DFT results

formula; space group; method; result; experiment
Sc2YAlO6; R3; MACE-MPA-0 (machine-learned potential); heat of formation -3.47 eV per atom; -
anatase-type tin dioxide; -; PBE+D3; calculated band gap E_g 1.38 eV; SnO2 (rutile, P42/mnm): band gap = 3.8 eV (powder, UV-vis-NIR diffuse reflectance)